DFT results

optB88-vdW predicts that HP2-SiS<sub>2</sub> (remark: doubtful: it includes the strain energy of another functional's geometry) has a heat of formation of -0.76 eV/atom. Experimentally, SiS2 (Ibam) has a formation enthalpy of -250 kJ/mol (298 K, thermochemical tables).

DFT-HSE06 predicts that an In substitutional on Ga (site 1 of 5) in Al2 Ga5 N7 (R3m) (5% In substitution) has a lattice parameter a of 3.166 angstrom, a lattice parameter c of 54.32 angstrom, an average bond length at the dopant site (4 nearest neighbors) of 2.084 angstrom and an atomic volume change ΔΩ/Ω<sub>0</sub> of 1.219 %.

SG4 gives rhombohedral Po an average DOS within approximately ±0.2 eV of the Fermi level of 0.558 states/eV per atom and an average Fermi velocity of 15.96 10⁵ m/s.

HLE16 gives a neutral Zn vacancy in Se4 Sn1 Zn2 (P-42m) (28-atom simulation cell) a calculated largest eigenvalue gap in the neighborhood of the Fermi level of 1.008 eV and a calculated energy gap between occupied and unoccupied states of 1.008 eV.

rev-vdW-DF2 predicts that Pd2Se3S (P-3m1) has a calculated band gap of 0.00 eV.

DFT-PBEsol predicts that a (0001) film of Fe2Al (about 10 Å thick ({111} on the underlying cubic axes), with Co for the outermost Fe) has an average nearest-neighbour interatomic distance of 2.351 angstrom, a vertical height h between the lowest and highest atoms of 8.760 angstrom and a nearest-neighbour distance from a substitution site to the rest of the slab of 2.221 angstrom.

PET-MAD-S 1.6 (machine-learned potential) predicts that SrZnSn2 (P21/m) has a shear modulus (VRH average) of 21.08 GPa, a Hill Young's modulus E<sub>H</sub> of 54.33 GPa, a Voigt-Reuss-Hill Poisson ratio ν<sub>VRH</sub> of 0.289, a longitudinal wave velocity of the polycrystalline aggregate of 3.461 km/s, a polycrystalline shear wave velocity of 1.887 km/s and a θ<sub>D</sub> from elastic constants of 207.9 K.

TASK predicts that a Rh substitutional on Sr in cubic perovskite SrSiO<sub>3</sub> (1-in-8 replacement) has a cell spin magnetic moment of 3 μ_B and a maximum site-projected spin moment of 2.465 μ_B.

DFT (LDA) gives the (100) surface of Al3PAs2 (C2) (17.8 Å film) an electron affinity (EA) of 4.66 eV.

vdW-DF2 gives La3 Rh1 Sn2 Zn3 (P-62m) an average DOS within approximately ±0.4 eV of the Fermi level of 0.463 states/eV per atom.

DFT-HSE06 predicts that a Pd substitutional on Li in Ag1 Ba2 Li1 P2 (P-6m2) (1-in-4 replacement) has a calculated largest eigenvalue gap in the neighborhood of the Fermi level of 0.795 eV and a calculated energy gap between occupied and unoccupied states of 0.000 eV.

DFT-PBEsol predicts that the (100) surface of Pb3Sn2Se5 (Immm) (8.5 Å film) has a surface energy γ of 0.33 J/m2.

DFT (LDA) gives ordered Mg<sub>0.25</sub>Zn<sub>0.75</sub>Se<sub>0.25</sub>Te<sub>0.75</sub> (Cm) a m<sub>e</sub>* of 0.10 mₑ.

EV93 predicts that the (100) surface of UBi2 (P4/nmm) (11.0 Å film) (remark: not the ground state) has a calculated band gap of 0.00 eV. Experiment gives bulk UBi2 (P4/nmm) a band gap of 0 eV (a metal, no gap).

PET-OMAD-S (machine-learned potential) predicts that a substitutional Zn dopant in body-centered cubic Au (1-in-54 replacement) has a substitution energy of -0.53 eV.

DFT-HSE06 gives the (100) surface of CoAg3Cu2 (C2/m) (16.4 Å film) a magnetization M of 0.33 Bohr magnetons per atom.

WC gives Hg1 Se3 Sn2 (C2/c) (remark: doubtful: it includes the strain energy of another functional's geometry) a heat of formation of -0.27 eV/atom.

DFT-HSE06 gives the (100) surface of AuCu5 (Cmmm) (5.5 Å film) a calculated band gap of 0.00 eV.

WC gives Si substituting for N in In5N2As3 (Cm) (1 in 6) an average DOS within approximately ±0.4 eV of the Fermi level of 0.195 states/eV per atom.

r²SCAN+SOC gives a neutral Sn vacancy (6-fold site) in Ru3 S2 Sn2 (R-3m) (28-atom simulation cell) an average DOS within approximately ±0.4 eV of the Fermi level of 0.955 states/eV per atom.

DFT-r2SCAN predicts that the (010) surface of Pb5SSe2Te2 (C2/m) (8.8 Å film) has an electron affinity (EA) of 3.50 eV.

DFT-HSE06 predicts that Ag1 Al1 S4 Zn2 (I-42m) has a mean atomic volume of 20.6 Å^3/atom.

DFT-HSE06 predicts that S substituting for O (site 3 of 3) in LiLaC2O6 (C2/c) (1 in 24) has a lattice parameter a of 10.35 angstrom, a b-axis length of 7.957 angstrom, a lattice parameter c of 7.075 angstrom, a mean dopant–nearest-neighbour distance of 1.712 angstrom and an atomic volume change ΔΩ/Ω<sub>0</sub> of 3.896 %.

DFT-r2SCAN predicts that Ag6 Ca1 In6 (C2/m) has a lattice parameter a of 11.38 angstrom, a b-axis length of 9.698 angstrom and a lattice parameter c of 5.745 angstrom.